DFT results

When CdO [P63/mmc] is calculated with r2SCAN+rVV10, the calculated energy band gap is 0.12 eV. When CdO (Fm-3m) is measured, the optical gap is 2.5 eV.
We ran diffusion Monte Carlo on cohesion (with LDA's fixed nodes) on BaZrN₂ [I4̄2d, No. 122] and found that its DMC cohesive energy is 5.79 eV atom⁻¹.
When IrP₂O₅ [P1, No. 1] is calculated with r2SCAN+rVV10, the crystal density is 5.70 g/cc, the formation energy with respect to competing phases is 87 meV per atom, the atomization energy per atom is 5.42 eV atom⁻¹ and the DOS(EF) is 0.11 per eV per atom.
We ran r2SCAN+rVV10 on Ca₄PbTe₅ [I4/m, No. 87] and found that its bulk modulus is 42 GPa.
When CrSnF7 [P21] is calculated with r2SCAN+U+rVV10, the largest atom-resolved magnetic moment is 2.38 μB, the net magnetization is 0.00 T and the magnetic energy difference ΔE = E_other − EFM (lowest-energy other order) is -4 meV per magnetic atom.
When ThCr2Si2-type BaFe₂As₂ is calculated with PBEsol, the largest atom-resolved magnetic moment is 1.12 μB, the net magnetization is 0.00 T, the magnitude of the spin polarisation P at the Fermi energy is 0.00 % and the magnetic energy difference ΔE = E_other − EFM (lowest-energy other order) is -12 meV per magnetic atom. In the lab, it shows an ordered moment of 0.87 μB (for Fe, in the orthorhombic phase that forms on cooling, at 5 K, by neutron diffraction, on a powder).
When Bi₂Mg₁₀Te₇(310) surface [C2, No. 5] is calculated with r2SCAN+rVV10, the surface energy is 0.52 J/m².
We ran r2SCAN on HfMo₂Mn [R3̄m, No. 166] and found that its largest atom-resolved magnetic moment is 3.02 μB, its net magnetization is 0.00 T, its magnitude of the spin polarisation P at the Fermi energy is 0.00 % and its magnetic energy difference ΔE = E_other − EFM (lowest-energy other order) is -90 meV per magnetic atom.
We ran r2SCAN+rVV10 on P₂Se₅ [P1̄, No. 2] (no spin) and found that its E_f is -0.01 eV atom⁻¹.
We ran HSE06 on BiGaO₃ [Pc, No. 7] and found that its calculated energy band gap is 3.42 eV.
We ran r2SCAN+U on SnV₂O₅ [C2/c, No. 15] and found that its net spin moment is 0.50 μB per atom.
When Mn3RhH [P-4m2] is calculated with r2SCAN, by a search for non-collinear orders, the total magnetization from a noncollinear calculation is 0.00 μB per formula unit.
When NdPd₄H₄ [I4/m, No. 87] is calculated with r2SCAN+rVV10, the cell volume per atom is 11.1 Å3/atom.
When Y₄InN₅ [I4/m, No. 87] is calculated with HSE06, the calculated energy band gap is 2.01 eV.
We ran r2SCANh on GaTiTaO₆ [P4̄2₁m, No. 113] and found that its net spin moment is 0.00 μB per atom.
When Nb2CoPd9 [I4/mmm] is calculated with r2SCAN, the net spin moment is 0.00 μB per atom.
When Cr₂C [P3̄m1, No. 164] is calculated with r2SCAN, the bulk modulus is 147 GPa.
When Co₂RuBe₃ [C2/m, No. 12] is calculated with r2SCAN, the E_f is -0.17 eV atom⁻¹.
We ran r2SCAN on CoRhS₃(011̄2) surface [R3̄, No. 148] (no spin) and found that its surface energy is 0.81 J/m².
When Y6O8(O2) [P21/c] is calculated with r2SCAN, the calculated energy band gap is 4.55 eV.
We ran r2SCAN on NiV₂O₆ [P2₁/c, No. 14] and found that its E_f is -2.22 eV atom⁻¹.
We ran r2SCAN on Cr₆Ga₂GeCN₂ [R3̄m, No. 166] and found that its cell volume per atom is 12.0 Å3/atom.
When LaTiO₃ [R3̄c, No. 167] is calculated with r2SCAN+U, the largest atom-resolved magnetic moment is 0.64 μB and the magnetic energy difference ΔE = E_other − EFM (lowest-energy other order) is -8 meV per magnetic atom. As measured, LaTiO3 (Pnma) has an ordered moment of 0.45 μB (for Ti, 10 K, G-type antiferromagnet, powder neutron diffraction).
We ran r2SCAN on Fe₂Rh₃BeAl₄ [P4/mmm, No. 123] and found that its net spin moment is 0.00 μB per atom.